Simulation summary

tetragonal NiO6Sr2W | GGA-PBE | computed band gap 1.6 eV; vs expt.: band gap = 3.17 eV (powder, diffuse reflectance)
CoLa2O6Pt (#148) | r²SCAN | volume 12 Å³/atom
C2EuO6Rb2 (#166) | r²SCAN | energy of formation -2.1 eV/atom
As2Fe4Zr (#136) | a learned potential, at 300 K with vibrations, on a structure that the potential relaxed and DFT didn't | volume at 300 K with vibrations by a learned potential 13.81 Å³ per atom
CoHNi3 (#221) | r²SCAN | density 8.73 g/cm³ | energy above competing phases 75 meV/atom | cohesive energy 4.14 eV/atom | states at Fermi level 0.58 per eV per atom
Ba2Cu2Se5U (#12) | r²SCAN+rVV10 | net moment 0.2 μB/atom
BeCo2SiZr2 (#26) | r²SCAN | largest atomic moment 0.14 μB | magnetisation 0.01 T | size of the spin polarisation at Fermi level 1 % | lead of parallel spins over the best other order 0.0 meV per magnetic atom
LaNb3O6 (#71) | r²SCAN | largest atomic moment 0.27 μB | magnetisation 0.09 T | size of the spin polarisation at Fermi level 86 % | lead of parallel spins over the best other order 4.4 meV per magnetic atom
FeNiSi2 (#4) | r²SCAN | energy of formation -0.4 eV/atom
BaNdMo2O6 (P4/mmm), no spin | GGA-PBE | density 7.23 g/cm³ | states at Fermi level 0.50 per eV per atom
Ni5O6 (#123) | r²SCAN+U | energy of formation -1.0 eV/atom
PbFCl-type FLaSe | GGA-PBE | density 6.28 g/cm³ | energy above competing phases -5 meV/atom | cohesive energy 5.66 eV/atom
F3O3OsRb (#146) | r²SCAN | density 4.65 g/cm³ | energy above competing phases -64 meV/atom | cohesive energy 4.36 eV/atom
Na2O4S (#227) | GGA-PBE | volume 12 Å³/atom; vs expt.: Na2O4S (Cmcm): volume = 12.57 Å³/atom (diffraction)
Rb2MnTiCl6 (C2/m) | HSE | computed least direct gap 2.80 eV | density 2.88 g/cm³
ReTe2Cl12 (P-1) | r²SCAN+rVV10 | energy of formation -0.8 eV/atom
RbMgF3 (P63/mmc) | r²SCAN | density 3.88 g/cm³ | energy above competing phases 21 meV/atom | cohesive energy 4.54 eV/atom
Ca2AlVO6 (R-3) | HSE | computed least direct gap 2.93 eV
K2Te3U (#12) | GGA-PBE | density 4.98 g/cm³ | energy above competing phases -97 meV/atom | cohesive energy 3.49 eV/atom
Ta4As3Te (P-6m2) | r²SCAN | bulk modulus 170 GPa
Sr2CaBi2Cu2O8 (I4/mmm) | r²SCAN | net moment 0.0 μB/atom
Fe5O4(BO3)2 (P1) | r²SCAN+U | volume 12 Å³/atom
Sr2InNbO6 (P21/c) | r²SCAN | density 5.92 g/cm³ | energy above competing phases -33 meV/atom | cohesive energy 5.85 eV/atom
(PHF2)(PF3) (P1) | HSE | computed band gap 5.2 eV